SrMnF$_5$ (space group C2/c, No. 15), sulfur on the fluorine site (site 1 of 3), 1-in-20 replacement by r²SCAN (remark: not the ground state) => unit cell dimension a 9.510 Å, unit cell dimension b 6.512 Å, length of lattice vector c 8.231 Å, doped-site bond distance d$_{avg}$, averaged over the 2 nearest neighbours 2.358 Å, relative variation of the volume per atom -2.856 %
Sn$_3$GeS$_3$Se$_5$ (space group P3m1, No. 156), niobium on the tin site (site 2 of 3), 1-in-12 replacement by r2SCAN+rVV10 => unit cell dimension a 3.711 Å, length of lattice vector c 24.37 Å, doped-site bond distance d$_{avg}$, averaged over the 6 nearest neighbours 2.560 Å, relative variation of the volume per atom -0.068 %
Sc$_3$PdGa$_2$ (space group P4/mmm, No. 123) by r²SCAN => unit cell dimension a 3.339 Å, length of lattice vector c 9.902 Å, density ρ 5.726 g cm⁻³, mean nearest-neighbour distance 2.874 Å, mean nearest-neighbour (NN) distance of gallium for a coordination number of 14 3.081 Å
TaPd (space group P4/nmm), Li substituting for Pd, 1 in 16 by r²SCAN => unit cell dimension a 3.280 Å, length of lattice vector c 6.074 Å, doped-site bond distance d$_{avg}$, averaged over the 14 nearest neighbours 2.918 Å, relative variation of the volume per atom -0.344 %
Ba2AgO3 (space group Immm), Cl substituting for O (next to 2 Ag), 1 in 15 by r²SCAN => unit cell dimension a 3.836 Å, unit cell dimension b 4.482 Å, doped-site bond distance d$_{avg}$, averaged over the 2 nearest neighbours 2.543 Å, relative variation of the volume per atom 6.281 %
chalcopyrite ZnSiAs$_2$, tellurium on the arsenic site, Te doping level: 5% by r²SCAN => unit cell dimension a 5.627 Å, length of lattice vector c 11.03 Å, doped-site bond distance d$_{avg}$, averaged over the 4 nearest neighbours 2.646 Å, relative variation of the volume per atom 1.652 %
Y$_2$IrNi$_3$As$_4$ (space group P$\bar{4}$m2, No. 115) by r²SCAN => unit cell dimension a 4.174 Å, length of lattice vector c 9.398 Å
Fe2TiO5 (space group C2/c), Mn substituting for Fe, 1 in 8 by HSE06 => unit cell dimension a 10.15 Å, unit cell dimension b 4.986 Å, length of lattice vector c 7.021 Å, doped-site bond distance d$_{avg}$, averaged over the 6 nearest neighbours 2.015 Å, relative variation of the volume per atom -0.076 %
Li2PbGeSe4 (space group I-42m) by HSE06 => unit cell dimension a 6.848 Å, length of lattice vector c 8.128 Å, density ρ 5.312 g cm⁻³, mean nearest-neighbour distance 2.512 Å, minimum distance between any two atoms 2.352 Å
Sc$_2$PbZrO$_6$ (space group R3, No. 146), magnesium on the scandium site (site 2 of 2), 1-in-8 replacement by r²SCAN => unit cell dimension a 5.551 Å, length of lattice vector c 14.57 Å, doped-site bond distance d$_{avg}$, averaged over the 6 nearest neighbours 2.156 Å, relative variation of the volume per atom -0.826 %
Ti3W3Al2 (space group R32), Cr substituting for W, 1 in 12 by r²SCAN => unit cell dimension a 7.115 Å, length of lattice vector c 8.573 Å, doped-site bond distance d$_{avg}$, averaged over the 14 nearest neighbours 2.886 Å, relative variation of the volume per atom -0.805 %
ScMnPt$_2$ (space group P4/mmm, No. 123), iron on the manganese site, 1-in-8 replacement by r²SCAN => unit cell dimension a 4.107 Å, length of lattice vector c 3.747 Å, doped-site bond distance d$_{avg}$, averaged over the 12 nearest neighbours 2.804 Å, relative variation of the volume per atom -0.451 %
Pt$_2$Au (space group P$\bar{3}$m1, No. 164) by r²SCAN => unit cell dimension a 2.803 Å, length of lattice vector c 7.036 Å, density ρ 20.36 g cm⁻³, mean nearest-neighbour distance 2.803 Å, minimum distance between any two atoms 2.803 Å
stannite Cu2ZnGeS4 (space group I-42m), substitutional Nb on the Zn site (Nb_Zn), 1 out of 5 by r²SCAN => unit cell dimension a 5.335 Å, length of lattice vector c 10.59 Å, doped-site bond distance d$_{avg}$, averaged over the 4 nearest neighbours 2.344 Å, relative variation of the volume per atom 1.784 %
VCu$_2$ (space group P6/mmm, No. 191) by r²SCAN => unit cell dimension a 4.152 Å, length of lattice vector c 2.400 Å, density ρ 8.251 g cm⁻³, mean nearest-neighbour distance 2.398 Å, minimum distance between any two atoms 2.397 Å
SnSb$_2$Te$_4$ (space group R$\bar{3}$m, No. 166), cobalt on the tin site, 1-in-4 replacement by r2SCAN+rVV10 => unit cell dimension a 4.294 Å, length of lattice vector c 41.16 Å, doped-site bond distance d$_{avg}$, averaged over the 6 nearest neighbours 2.840 Å, relative variation of the volume per atom -3.941 %
Ge$_2$Si (space group P$\bar{3}$m1, No. 164), bismuth on the germanium site (site 1 of 4), 1-in-24 replacement by r²SCAN => unit cell dimension a 3.987 Å, length of lattice vector c 19.42 Å, doped-site bond distance d$_{avg}$, averaged over the 4 nearest neighbours 2.667 Å, relative variation of the volume per atom 2.264 %
Sb$_3$Se$_4$, two-dimensional structure by PBEsol => unit cell dimension a 4.144 Å, unit cell dimension b 7.239 Å, thickness excluding van der Waals radii 9.778 Å
GdTlSe2 (space group R-3m), Mg substituting for Tl, 1 in 7 by PBEsol => unit cell dimension a 4.157 Å, length of lattice vector c 22.37 Å, doped-site bond distance d$_{avg}$, averaged over the 6 nearest neighbours 3.123 Å, relative variation of the volume per atom -1.419 %
ZrAu (space group P4/nmm, No. 129) by r²SCAN => unit cell dimension a 3.543 Å, length of lattice vector c 6.349 Å, density ρ 12.01 g cm⁻³, mean nearest-neighbour distance 2.872 Å, minimum distance between any two atoms 2.872 Å
Ta$_4$C$_2$SbAs (space group P$\bar{6}$m2, No. 187) by r²SCAN => unit cell dimension a 3.349 Å, length of lattice vector c 12.34 Å
CuSn2As3 (space group Cc) by r²SCAN => unit cell dimension a 7.213 Å, unit cell dimension b 12.50 Å, length of lattice vector c 7.224 Å
MgCu$_2$F$_8$ (space group I422, No. 97), gold on the copper site, 1-in-8 replacement by HSE06 => unit cell dimension a 5.272 Å, length of lattice vector c 9.595 Å, doped-site bond distance d$_{avg}$, averaged over the 4 nearest neighbours 1.924 Å, relative variation of the volume per atom 2.451 %
GeBi$_4$Te$_7$ (space group P$\bar{3}$m1, No. 164), cadmium on the bismuth site (site 2 of 2), 1-in-12 replacement by r2SCAN+rVV10 => unit cell dimension a 4.342 Å, length of lattice vector c 24.07 Å, doped-site bond distance d$_{avg}$, averaged over the 6 nearest neighbours 3.065 Å, relative variation of the volume per atom -1.638 %
Ga5Al2As4Sb3 (space group Cm) by r²SCAN => unit cell dimension a 7.207 Å, unit cell dimension b 4.155 Å, length of lattice vector c 23.92 Å
Ba5NbN4F2 (space group Amm2), P substituting for N (4-fold site), 1 in 16 by r²SCAN => unit cell dimension a 8.003 Å, unit cell dimension b 10.51 Å, length of lattice vector c 6.430 Å, average nearest-neighbor distance at the doped site 2.477 Å, relative variation of the volume per atom 3.161 %
Sc$_4$ZrCu (space group P4/mmm, No. 123), platinum on the copper site, 1-in-4 replacement by r²SCAN => unit cell dimension a 3.212 Å, length of lattice vector c 12.96 Å, doped-site bond distance d$_{avg}$, averaged over the 8 nearest neighbours 2.797 Å, relative variation of the volume per atom 0.686 %
Mg$_4$Zn$_3$ (space group R$\bar{3}$, No. 148), lithium on the magnesium site (next to 8 Mg and 6 Zn), 1-in-16 replacement by r²SCAN => unit cell dimension a 12.30 Å, length of lattice vector c 5.715 Å, doped-site bond distance d$_{avg}$, averaged over the 14 nearest neighbours 3.026 Å, relative variation of the volume per atom -1.316 %
NaCoF3 (space group Pnma) by HSE06 (remark: not the ground state) => unit cell dimension a 5.613 Å, unit cell dimension b 7.816 Å, length of lattice vector c 5.444 Å, density ρ 3.864 g cm⁻³, mean nearest-neighbour distance 2.093 Å, minimum distance between any two atoms 2.044 Å [measured: a = 5.606, b = 7.786, c = 5.422 Å (293 K, diffraction, on the paper's own axes)]
La$_2$Cu$_2$GeSn (space group P$\bar{6}$m2, No. 187), antimony on the germanium site, 1-in-4 replacement by r²SCAN => unit cell dimension a 4.457 Å, length of lattice vector c 8.368 Å, doped-site bond distance d$_{avg}$, averaged over the 3 nearest neighbours 2.699 Å, relative variation of the volume per atom 1.498 %
TiO (space group P-62m) by r²SCAN => unit cell dimension a 4.977 Å, length of lattice vector c 2.868 Å [measured: a = 4.994, c = 2.877 Å (single crystal, X-ray diffraction)]
PbCuAsF (space group P4/nmm) by r²SCAN => unit cell dimension a 3.914 Å, length of lattice vector c 9.416 Å, density ρ 8.394 g cm⁻³, mean nearest-neighbour distance 2.486 Å, mean nearest-neighbour (NN) distance of lead for a coordination number of 4 2.520 Å